DFT results

orthorhombic ordered PtGe₀.₅Si₀.₅ in Pmc2₁, No. 26, (001) in-plane biaxial strain of +2% | MACE-MPA-0 (machine-learned potential) | volume: 16.3 Å³ per atom
TiO2 in P42/nmc | GW (G₀W₀@PBE) | calculated band gap: 3.84 eV [measured: TiO2 (anatase, I41/amd): band gap = 3.2 eV]
tetragonal Al₃CuCo in I4mm, No. 107, (001) in-plane biaxial strain of +2% | PBE | volume: 13.4 Å³ per atom
rhombohedral Mg₂GeHgO₄ in R3m, No. 160 | SevenNet-l3i5 (machine-learned potential) (remark: doubtful: it relaxed to a cell whose proportions differ from the given one's by over 8%) | volume: 13.0 Å³ per atom
trigonal ordered Mg₀.₂₅Zn₀.₇₅Se in P3m1, No. 156 | SevenNet-0 (machine-learned potential) | K0: 54 GPa
FePtPd6 in Cmcm, on the lattice of FePtNi6 | PBEsol | electronic density of states near the Fermi level (within about 0.4 eV): 0.995 states/eV per atom | degree of spin polarisation around EF: -9.75 % | maximum site-projected spin moment: 2.843 μ_B
MgAg in R-3m, -4.5% biaxial strain in the (0001) plane | PBEsol | calculated band gap: 0.00 eV [measured: unstrained MgAg (Pm-3m): band gap = 0 eV (metallic, no gap)]
PbSi2N4 in I-42d | MACE-MPA-0 (machine-learned potential) | formation energy from the elements: -0.32 eV/atom